Simulation summary

When hcp Re in P6_3/mmc, No. 194 is calculated with DFT-LDA (remark: doubtful), the average vF is 5.064 10⁵ m/s.
We ran PBE+D3(BJ) on a neutral S vacancy (site 2 of 2) in SnSSe in P3m1 (24-atom cell) and found that its average nearest-neighbor outward relaxation at the defect site is 0.025 Å and its maximum host-atom displacement is 0.693 Å.
We ran PBE+D2 on a 2D form of CdP2SnS6 in R-3, No. 148 (1 layer) (remark: doubtful: it includes the strain energy of another functional's geometry) and found that its formation energy from the elements is -0.37 eV/atom.
When a 2D form of Mo2S3Se in Cm, No. 8 (1 layer) is calculated with PBE+D3(BJ), the average distance from each atom to its closest neighbor is 2.421 Å, the thickness excluding van der Waals radii is 3.292 Å, the a-axis lattice constant is 3.184 Å and the b lattice parameter is 5.508 Å.
When HfMoN2(100) in Pnnm, No. 58 (5.0 Å film) is calculated with DFT (PBEsol), the N(E) within ~0.2 eV of EF is 0.771 states/eV per atom.
We ran PBE+D3(BJ) on a (111) film of SrBi3 (about 12 Å thick, with Sn for the outermost Bi) and found that its electron work function is 3.43 eV.
We ran DFT (PBEsol) on a neutral Se vacancy (site 2 of 3) in a sheet of Al5Ga3Te4Se4 (32-atom cell) (remark: doubtful) and found that its electron affinity is 4.30 eV.
We ran PBE+D3(BJ) on Bi2InSbS2Te4 in Pm, No. 6 and found that its hole effective mass mh* harmonically averaged over directions is 0.207 m0.
When the (11-20) surface of GaBAsSb in R3m (5.8 Å film) is calculated with DFT (PBEsol), the calculated VBM–CBM gap is 0.00 eV.
Experimentally, AgAl (R-3m) has a volume of 17.18 Å³/atom (diffraction). When AgAl in P-6m2 is calculated with SevenNet-l3i5 (machine-learned potential), the average volume per atom is 16.9 Å³/atom.
When a neutral vacant tantalum site in TaNbC in P3m1, No. 156 (27-atom cell) is calculated with DFT (PBEsol), the N(E) within ~0.4 eV of EF is 0.484 states/eV per atom.
When In3GaPSb3 in Cm, No. 8 is calculated with DFT (PBEsol), the average distance between In and its 4 nearest neighbours is 2.754 Å and the average distance between Ga and its 4 nearest neighbours is 2.604 Å.
We ran r2SCAN+D3(BJ) on a sheet of BiSbSeTe2 in R3m (2 layers) (remark: doubtful) and found that its electron affinity is 4.35 eV.
We ran DFT (PBEsol) on ScInGa2Al4N8 in I4mm, No. 107 (remark: doubtful: it includes the strain energy of another functional's geometry) and found that its formation energy from the elements is -0.85 eV/atom.
When a neutral Ti vacancy in Ti2C in Fd-3m (24-atom cell, C-rich) is calculated with MACE-MPA-0 (machine-learned potential), the formation energy is 3.19 eV.
When a neutral vacant selenium site (site 1 of 2) in Cd3Hg3Se2Te4 in P1, No. 1 (24-atom cell, from the pure elements) is calculated with r2SCAN+D3(BJ) (remark: doubtful: it includes the strain energy of another functional's geometry), the formation energy is 1.93 eV.